[DFT-PBEsol] La₅YO₉ in R3, +3.6% (0001) biaxial strain, out-of-plane dimension fixed: direction-averaged hole mass mh (harmonic mean) = 2.165 m0
[DFT-PBEsol] Ge₂SSe in R3̄m: cell length a = 3.856 Å, c-axis lattice parameter = 18.87 Å, crystal density = 5.255 g/cm³, mean NN distance = 2.706 Å
[HSE06@PBE] BaTeSe in Fmmm, +1% (010) biaxial strain, out-of-plane dimension fixed: calculated bandgap = 1.1 eV
[DFT-PBEsol] copper indium oxide in P6₃/mmc, with the lattice vectors of CuScO₂: bulk elastic modulus = 190 GPa
[PBE+D3(BJ)] ZrS2 in P-3m1: average volume per atom = 22 Å3/atom
[SevenNet-0+D3(BJ) (machine-learned potential)] 2H-zinc sulfide: average volume per atom = 20 Å3/atom [measured: volume = 19.81 Å³/atom (diffraction)]
[SCAN] RuIr in R3̄m, with the lattice vectors of RuNi: mean density of states in a window of roughly ±0.2 eV centred on EF = 0.682 states/eV per atom, mean carrier speed at the Fermi energy = 8.747 10⁵ m/s
[optB88-vdW] CdI2-type MgI2 in P-3m1 (remark: without LO-TO splitting): highest Γ-point phonon frequency = 266 cm^-1
[DFT (LDA)] LuZn3PAs2 in P-6m2: formation energy = -0.3 eV/atom
[PW91] HfSiO4 in C2/m (remark: doubtful: it includes the strain energy of another functional's geometry): formation energy = -3.0 eV/atom [measured: HfSiO4 (I41/amd): formation enthalpy = -2050 kJ/mol, or -3.542 eV/atom (powder, 298 K, drop solution calorimetry)]
[DFT-r2SCAN] FeCo₂Ni in P4/mmm: mean density of states in a window of roughly ±0.2 eV centred on EF = 0.727 states/eV per atom, mean carrier speed at the Fermi energy = 4.063 10⁵ m/s, spin polarisation in the vicinity of the Fermi level = -61.36 %, maximum site-projected spin moment = 2.974 μB
[PET-OMat-S+D3(BJ) (machine-learned potential)] Sc₄YAl₂N₇ in R3m (remark: without LO-TO splitting): highest Γ-point phonon frequency = 683 cm^-1
[DFT-PBEsol] zincblende indium phosphide in F4̄3m: calculated smallest direct gap = 0.590 eV [measured: band gap = 1.34 eV (298 K)]
[WC] layered lithium niobite, (0001) biaxial strain, ε = +0.5%: average volume per atom = 10 Å3/atom [measured: unstrained LiNbO2 (P63/mmc): volume = 9.66 Å³/atom (diffraction)]
[DFT-PBEsol] PZT 50/50 in P4mm: average volume per atom = 13 Å3/atom
[DFT-PBE] YFe₂ in P6₃/mmc, (0001) biaxial strain, ε = +2.25%: mean density of states in a window of roughly ±0.4 eV centred on EF = 1.028 states/eV per atom, spin polarisation in the vicinity of the Fermi level = -20.56 %, maximum site-projected spin moment = 1.928 μB [measured: unstrained YFe2 (MgCu2 type, Fd-3m): ordered moment = 1.77 μB (for Fe)]
[vdW-DF2] ScAl₃N₄ in Cm, (100) biaxial strain, ε = +2%: direction-averaged hole mass mh (harmonic mean) = 2.362 m0
[LDA (VWN)] selenium dioxide in P4₂/mnm (remark: doubtful): mean density of states in a window of roughly ±0.2 eV centred on EF = 0.026 states/eV per atom
[MEAM (force field)] Fe2Co3Ni3 in P-4m2, -2% biaxial strain in the (001) plane: ΔE vs. the undeformed cell = 8.064 meV atom⁻¹, mean in-plane stress (negative in compression) = -5.939 GPa
[AM05] W₃Ag in P2/m, (010) biaxial strain, ε = +2%: mean density of states in a window of roughly ±0.2 eV centred on EF = 0.685 states/eV per atom, ΔE vs. the undeformed cell = 16.76 meV atom⁻¹, mean in-plane stress (negative in compression) = 8.104 GPa
[DFT-PBEsol] Li₂TiGeO₅ in P4/nmm, under 15 GPa: direction-averaged hole mass mh (harmonic mean) = 1.367 m0
[HSE06@PBE] SrLa₂P₂Cl₂ in Cc, (001) biaxial strain, ε = +0.5%: calculated smallest direct gap = 1.918 eV
[MACE-MPA-0+D3(BJ) (machine-learned potential)] InGa₂AsSb₂ in Cm, uniaxially strained by +0.8% along [100]: ΔE vs. the undeformed cell = 0.444 meV atom⁻¹, axial stress under uniaxial loading (tensile positive) = 0.619 GPa
[DFT (LDA)] GeBi2Te4 in R-3m, -1% biaxial strain in the (0001) plane: direction-averaged hole mass mh (harmonic mean) = 0.052 m0, ΔE vs. the undeformed cell = 1.526 meV atom⁻¹, mean in-plane stress (negative in compression) = -0.804 GPa